Simulation summary

ZrZnBi in I4/mmm | r2SCAN (remark: without LO-TO splitting) | ω_max(Γ): 231 cm⁻¹
epsilon-InSe, +2.25% shear strain between [1-100] and [0001] | HSE06+D3 (remark: without LO-TO splitting) | ω_max(Γ): 230 cm⁻¹; vs measured: unstrained InSe (P-6m2): highest zone-centre phonon = 226 cm⁻¹ (Raman scattering)
monoclinic In₄O₅Te in C2/m | MACE-MPA-0 (machine-learned potential) (remark: without LO-TO splitting) | ω_max(Γ): 654 cm⁻¹
trigonal Al₅BN₆ in P31m, +2% uniaxial strain along [0001] | r2SCAN (remark: without LO-TO splitting) | ω_max(Γ): 811 cm⁻¹
CsCl-type RuSi in Pm-3m, -1.2% uniaxial strain along [111] | r2SCAN (remark: without LO-TO splitting) | ω_max(Γ): 266 cm⁻¹
Li3VO4 in I-42m | LDA+U (remark: without LO-TO splitting) | ω_max(Γ): 839 cm⁻¹; vs measured: Li3VO4 (Pmn21): highest zone-centre phonon = 884 cm⁻¹ (powder, infrared absorption)
SrZnSi in P63/mmc | r2SCAN (remark: without LO-TO splitting) | ω_max(Γ): 293 cm⁻¹
monoclinic Ga₂Te₃ in P2₁/m | SevenNet-0 (machine-learned potential) (remark: without LO-TO splitting) | ω_max(Γ): 221 cm⁻¹